{"compound": "Pt3Ru2", "space_group": "R-3m", "system": "(0001)-plane biaxial strain: +2.4%", "method": "PBEsol", "remark": "without LO-TO splitting", "top zone-centre optical mode [cm^-1]": 262}
{"compound": "Pd3Se2", "space_group": "R32", "method": "r2SCAN", "remark": "without LO-TO splitting", "top zone-centre optical mode [cm^-1]": 213}
{"compound": "Ba2CN2BrI", "space_group": "Cm", "method": "SOGGA", "remark": "without LO-TO splitting", "top zone-centre optical mode [cm^-1]": 2008}
{"compound": "LuAgSSe", "space_group": "R-3m", "method": "r2SCAN", "remark": "without LO-TO splitting", "top zone-centre optical mode [cm^-1]": 296}
{"compound": "HfWNbC3", "space_group": "P3m1", "method": "PBEsol", "remark": "without LO-TO splitting", "top zone-centre optical mode [cm^-1]": 749}
{"compound": "TiBi2ZnO6", "space_group": "R3", "method": "PBEsol", "remark": "doubtful: two programs disagree under PBEsol; without LO-TO splitting", "top zone-centre optical mode [cm^-1]": 673}
{"compound": "trigonal BaSi2", "space_group": "P-3m1", "system": "biaxially strained by +1.5% in the (10-10) plane, cell otherwise fixed", "method": "SevenNet-0 (machine-learned potential)", "remark": "without LO-TO splitting", "top zone-centre optical mode [cm^-1]": 258, "lab value": "BaSi2 (orthorhombic, Pnma): highest zone-centre phonon = 486 cm⁻¹ (film, Raman microscopy)"}
{"compound": "MgLa2TiO6", "space_group": "R-3", "method": "r2SCAN", "remark": "without LO-TO splitting", "top zone-centre optical mode [cm^-1]": 729, "lab value": "MgLa2TiO6 (P21/c): highest zone-centre phonon = 722.2 cm⁻¹ (powder, Raman)"}
{"compound": "IrSrCsH6", "space_group": "F-43m", "method": "rev-vdW-DF2", "remark": "without LO-TO splitting", "top zone-centre optical mode [cm^-1]": 1946}
{"compound": "Ga3PN2", "space_group": "Cmc21", "method": "PBEsol", "remark": "without LO-TO splitting", "top zone-centre optical mode [cm^-1]": 608}
{"compound": "Zn2OCl2", "space_group": "P-3m1", "method": "HSE06+D3", "remark": "without LO-TO splitting", "top zone-centre optical mode [cm^-1]": 426}
{"compound": "Pb3BaO4", "space_group": "I4mm", "system": "in the SrPb3O4 lattice", "method": "PBEsol", "remark": "doubtful: it relaxed to a cell whose proportions differ from the given one's by over 8%; without LO-TO splitting", "top zone-centre optical mode [cm^-1]": 458}
{"compound": "SnAgPdZr", "space_group": "F-43m", "method": "r2SCAN", "remark": "without LO-TO splitting", "top zone-centre optical mode [cm^-1]": 153}
{"compound": "GaMo2C", "space_group": "R3m", "method": "SevenNet-0 (machine-learned potential)", "remark": "without LO-TO splitting", "top zone-centre optical mode [cm^-1]": 566}
{"compound": "Hf2BiNaO6", "space_group": "Imm2", "system": "under uniaxial strain of +2% in the [001] direction", "method": "MACE-MPA-0 (machine-learned potential)", "remark": "without LO-TO splitting", "top zone-centre optical mode [cm^-1]": 753}
{"compound": "CsRbAuF6", "space_group": "Cm", "system": "+1% biaxial strain in the (010) plane", "method": "r2SCAN", "remark": "without LO-TO splitting", "top zone-centre optical mode [cm^-1]": 574}